Q: What does MACE-MPA-0 (machine-learned potential) give for Mo₂AlSb₃ (No. 115) (remark: doubtful: the cell is unstable against strain in DFT)?
A: The C44 is 74.43 GPa and the Poisson's ratio from the Hill-averaged bulk and shear moduli is 0.334.

Task: estimate the LDA result for ZrIrBi (No. 216).
Answer: C44 63.65 GPa, Poisson's ratio from the Hill-averaged bulk and shear moduli 0.320, polycrystalline longitudinal elastic wave velocity v_l 4.357 km/s, speed of sound (shear waves, polycrystal) 2.240 km/s and θ_D^el 269.4 K

Q: What does PET-OMAD-S (machine-learned potential) give for Zn₃STe₂ (No. 186)?
A: The C44 is 21.31 GPa, the Poisson's ratio from the Hill-averaged bulk and shear moduli is 0.297, the polycrystalline longitudinal elastic wave velocity v_l is 4.088 km/s, the speed of sound (shear waves, polycrystal) is 2.196 km/s and the θ_D^el is 249.6 K.

Task: estimate the PBEsol result for Ca₆SnO₈ (No. 225).
Answer: C44 66.78 GPa, Poisson's ratio from the Hill-averaged bulk and shear moduli 0.234, polycrystalline longitudinal elastic wave velocity v_l 7.193 km/s, speed of sound (shear waves, polycrystal) 4.237 km/s and θ_D^el 577.4 K

Q: What does PET-MAD-S 1.6 (machine-learned potential) give for CdGa₄P₄S (No. 160)?
A: The C44 is 35.48 GPa, the Poisson's ratio from the Hill-averaged bulk and shear moduli is 0.260, the polycrystalline longitudinal elastic wave velocity v_l is 5.488 km/s, the speed of sound (shear waves, polycrystal) is 3.124 km/s and the θ_D^el is 374.2 K.

Q: What does MACE-MPA-0 (machine-learned potential) give for Mg₂Hg₂SSe₃ (No. 156)?
A: The C44 is 13.65 GPa, the Poisson's ratio from the Hill-averaged bulk and shear moduli is 0.345, the polycrystalline longitudinal elastic wave velocity v_l is 3.495 km/s, the speed of sound (shear waves, polycrystal) is 1.700 km/s and the θ_D^el is 187.1 K.

Task: estimate the SevenNet-0 (machine-learned potential) result for Ag2ZnF4 (I-4).
Answer: C44 2.19 GPa and Poisson's ratio from the Hill-averaged bulk and shear moduli 0.451

Task: estimate the PET-OMat-S (machine-learned potential) result for RbMoTeO₆ (No. 149).
Answer: C44 11.42 GPa, Poisson's ratio from the Hill-averaged bulk and shear moduli 0.362, polycrystalline longitudinal elastic wave velocity v_l 3.936 km/s, speed of sound (shear waves, polycrystal) 1.832 km/s and θ_D^el 236.1 K

Task: estimate the PET-MAD-S 1.6 (machine-learned potential) result for Ti₃TaGe₂ (No. 164).
Answer: C44 52.94 GPa, Poisson's ratio from the Hill-averaged bulk and shear moduli 0.304, polycrystalline longitudinal elastic wave velocity v_l 5.225 km/s, speed of sound (shear waves, polycrystal) 2.773 km/s and θ_D^el 367.3 K

Q: What does SevenNet-0 (machine-learned potential) give for MoTa2VC3 (R3m)?
A: The C44 is 77.70 GPa, the Poisson's ratio from the Hill-averaged bulk and shear moduli is 0.319, the polycrystalline longitudinal elastic wave velocity v_l is 5.048 km/s, the speed of sound (shear waves, polycrystal) is 2.601 km/s and the θ_D^el is 381.8 K.

Task: estimate the PET-OMat-S+D3(BJ) (machine-learned potential) result for TiVBr₆ (No. 162).
Answer: C44 3.26 GPa, highest zone-center phonon frequency of the computed cell 282.2 cm⁻¹ and Poisson's ratio from the Hill-averaged bulk and shear moduli 0.284

Q: What does MACE-MPA-0 (machine-learned potential) give for Pt₂Co₃ (No. 166)?
A: The C44 is 93.53 GPa, the Poisson's ratio from the Hill-averaged bulk and shear moduli is 0.296, the polycrystalline longitudinal elastic wave velocity v_l is 5.093 km/s, the speed of sound (shear waves, polycrystal) is 2.740 km/s and the θ_D^el is 384.8 K.

Q: What does PET-OMat-S (machine-learned potential) give for CoP₂O₆ (No. 162) (remark: not the ground state)?
A: The C44 is 62.72 GPa, the Poisson's ratio from the Hill-averaged bulk and shear moduli is 0.254, the polycrystalline longitudinal elastic wave velocity v_l is 8.408 km/s, the speed of sound (shear waves, polycrystal) is 4.829 km/s and the θ_D^el is 768.5 K.

Q: What does PET-MAD-S 1.6 (machine-learned potential) give for Sr₂PdCuN (No. 123)?
A: The C44 is 26.03 GPa, the Poisson's ratio from the Hill-averaged bulk and shear moduli is 0.263, the polycrystalline longitudinal elastic wave velocity v_l is 4.545 km/s, the speed of sound (shear waves, polycrystal) is 2.578 km/s and the θ_D^el is 310.7 K.

Q: What does PET-OMAD-S (machine-learned potential) give for CuInTe₂ (No. 160)?
A: The C44 is 13.31 GPa, the Poisson's ratio from the Hill-averaged bulk and shear moduli is 0.336, the polycrystalline longitudinal elastic wave velocity v_l is 3.374 km/s, the speed of sound (shear waves, polycrystal) is 1.679 km/s and the θ_D^el is 181.3 K.
In the lab, CuInTe2 (I-42d) shows a longitudinal speed of sound of 3.516 km/s (polycrystal, 295 K, ultrasonic pulse-echo) and a transverse speed of sound of 1.853 km/s (polycrystal, 295 K, ultrasonic pulse-echo). In the lab, CuInTe2 (chalcopyrite, I-42d) shows a Debye temperature of 195 K (calorimetric, 0 K value, low-temperature specific heat). In the lab, CuInTe2 (I-42d) shows a Poisson's ratio of 0.313.

Q: What does LDA give for MgPtSn (No. 216)?
A: The C44 is 37.34 GPa, the Poisson's ratio from the Hill-averaged bulk and shear moduli is 0.351, the polycrystalline longitudinal elastic wave velocity v_l is 4.124 km/s, the speed of sound (shear waves, polycrystal) is 1.975 km/s and the θ_D^el is 242.8 K.